compound & symmetry & experiment & functional & cell volume per atom [Å³/atom] \\
\hline
ordered AlSb₀.₅As₀.₅ & P-4m2 & - & PBEsol+D3(BJ) & 25.2 \\
ZnZr₂NiIn & Cmmm & - & PBE & 18.4 \\
Na₂NiAlF₇ weberite & - & - & r2SCAN & 11.7 \\
3C-SiC & F-43m & volume = 10.35 Å³/atom (diffraction) & PBE & 10.5 \\
ordered AlSb₀.₇₅As₀.₂₅ & P-43m & - & PBEsol & 27.6 \\
SnSeS & Imma & - & PBE & 26.3 \\
GeSi₂ & C2/m & - & PET-OMat-S (machine-learned potential) & 21.4 \\
TiGe₃O₈ & P2 & - & PBEsol & 9.5 \\
AlIn₂GaP₄ & P-42m & - & LDA & 22.2 \\
TiNbGa2 & Pmmm & - & MACE-MPA-0 (machine-learned potential) & 16.1 \\
Zn₂C & P4₂/mnm & - & r2SCAN & 12.5 \\
B1 indium monoselenide & - & - & r2SCAN & 25.3 \\
ordered GaSb₀.₇₅As₀.₂₅ & P-43m & - & PBE & 28.4 \\
gold(I) chloride & I4₁/amd & - & PBE+D3(BJ) & 24.7 \\
Zn2InGaAl2O8 & C2/m & - & PBEsol & 10.5 \\
HfSnGe2Si2N8 & P1 & - & PBEsol & 11.7 \\
MnFe₅ & C2/m & - & SevenNet-0 (machine-learned potential) & 11.3 \\
YBiTe3 & R3m & - & PBE+D3(BJ) & 33.2 \\
Ag₂Cu₂Al & R3m & - & PBEsol & 14.4 \\
low-temperature covellite (copper(II) sulfide) & - & volume = 16.71 Å³/atom (8 K, diffraction) & PET-OMAD-S (machine-learned potential) & 16.2 \\
HfGeSi₂O₈ & I-4m2 & - & PBE & 10.4 \\
Li2Ge2O5 & Ccc2 & - & rigid-ion Morse (force field) & 13.2 \\
Li₃LaCSe & P3m1 & - & PBE & 16.0 \\
Si₃CSn₂ & Imm2 & - & PBEsol & 20.1 \\
InGaPAs & Pmm2 & - & MS2 & 24.2 \\
NaCl-type strontium telluride & - & - & PET-OMat-S+D3(BJ) (machine-learned potential) & 36.3 \\
Pd₂Au₃Ag & C2/m & - & EAM (force field) & 16.1 \\
lead fluoride & P4₁2₁2 & PbF2 (Fm-3m): volume = 18.02 Å³/atom (diffraction) & r2SCAN & 17.6 \\
TiMoN & I-4m2 & - & PBE & 12.1 \\
H₂Zn₄AsPO₁₀ & P1 & - & LDA & 10.7 \\
TiWO₅ & Pmn2₁ & - & PBE & 13.5 \\
nickel diantimonide & Pnnm & volume = 19.00 Å³/atom (diffraction) & PBE & 21.6 \\